Within r²SCAN, LuBa2Cu3O6 (space group P4/mmm) is found to have an a of 3.831 angstrom, a unit cell dimension c of 11.92 angstrom, a calculated density of 6.988 g cm⁻³, a ⟨d_NN⟩ of 2.070 angstrom, a shortest bond length from Cu to its first coordination sphere of 1.803 angstrom and a longest center-to-vertex distance in the Cu coordination polyhedron of 1.923 angstrom. In the lab, it shows a = 3.84, c = 11.841 Å (diffraction).
NaRuO2 (space group R-3m) (uniaxial [0001] strain of -4.5%) was studied in GGA-PBE, where its a equals 3.159 angstrom, its unit cell dimension c equals 15.26 angstrom, its calculated density equals 5.894 g cm⁻³, its ⟨d_NN⟩ equals 2.163 angstrom, its shortest bond length from O to its first coordination sphere equals 2.093 angstrom and its longest center-to-vertex distance in the O coordination polyhedron equals 2.093 angstrom. In experiments on unstrained NaRuO2 (R-3m), a = 3.018, c = 16.493 Å (diffraction).
Within GGA-PBEsol, Co2NiSn2S2 (space group C2/m) (uniaxial [001] strain of -1%) is found to have an a of 9.160 angstrom, a b-axis length of 5.340 angstrom, a unit cell dimension c of 5.281 angstrom, a calculated density of 7.503 g cm⁻³, a ⟨d_NN⟩ of 2.287 angstrom and a shortest bond length from S to its first coordination sphere of 2.140 angstrom.
Within rev-vdW-DF2, TaMoSe4 (space group P2/m) (under 1.5 GPa pressure) is found to have an a of 5.834 angstrom, a b-axis length of 3.379 angstrom, a unit cell dimension c of 6.199 angstrom, a calculated density of 8.056 g cm⁻³, a ⟨d_NN⟩ of 2.567 angstrom and a shortest bond length from Se to its first coordination sphere of 2.557 angstrom.
CoAl (space group R-3m) (no spin) was studied in GGA-PBE, where its a equals 2.697 angstrom, its unit cell dimension c equals 11.64 angstrom, its calculated density equals 5.833 g cm⁻³ and its ⟨d_NN⟩ equals 2.488 angstrom. Experimentally, Co0.4989Al0.4989 (alloy, B2, Pm-3m) has a density of 6000 kg/m³ (polycrystal).
TiWNi4 (space group C2/m) was studied in GGA-PBE, where its a equals 8.562 angstrom, its b-axis length equals 2.749 angstrom, its unit cell dimension c equals 6.921 angstrom, its calculated density equals 10.40 g cm⁻³, its ⟨d_NN⟩ equals 2.557 angstrom and its β angle of the conventional unit cell equals 113.8 deg.
LiNi6Sn4 (space group R-3m) was studied in GGA-PBE, where its a equals 5.267 angstrom and its unit cell dimension c equals 20.65 angstrom.
ZrSnSe4 (space group Imma) (+2% isotropic strain within the (100) plane) was studied in GGA-PBE, where its a equals 7.523 angstrom, its b-axis length equals 7.955 angstrom, its unit cell dimension c equals 11.44 angstrom, its calculated density equals 5.103 g cm⁻³, its ⟨d_NN⟩ equals 2.729 angstrom and its shortest bond length from Se to its first coordination sphere equals 2.700 angstrom.
Within r²SCAN, AlB2N3 (space group Cmc21) is found to have an a of 2.723 angstrom, a b-axis length of 14.61 angstrom, a unit cell dimension c of 4.362 angstrom, a calculated density of 3.468 g cm⁻³, a ⟨d_NN⟩ of 1.609 angstrom and a shortest bond length from Al to its first coordination sphere of 1.813 angstrom.
Within GGA-PBE, TiV (space group P-6m2) is found to have an a of 2.785 angstrom, a unit cell dimension c of 4.608 angstrom, a calculated density of 5.302 g cm⁻³, a ⟨d_NN⟩ of 2.785 angstrom and a minimum V–neighbor distance d_min of 2.785 angstrom.
HfTiSi4 (space group Amm2) (-1.5% uniaxial strain along [100]) was studied in GGA-PBEsol, where its a equals 3.549 angstrom, its b-axis length equals 3.609 angstrom, its unit cell dimension c equals 13.97 angstrom, its calculated density equals 6.288 g cm⁻³, its ⟨d_NN⟩ equals 2.513 angstrom and its shortest bond length from Si to its first coordination sphere equals 2.393 angstrom.
Within GGA-PBE, LuZrPtAu3 (space group Cm) is found to have an a of 9.552 angstrom, a b-axis length of 3.598 angstrom, a unit cell dimension c of 7.258 angstrom, a calculated density of 15.10 g cm⁻³, a ⟨d_NN⟩ of 2.863 angstrom and a β angle of the conventional unit cell of 111.9 deg.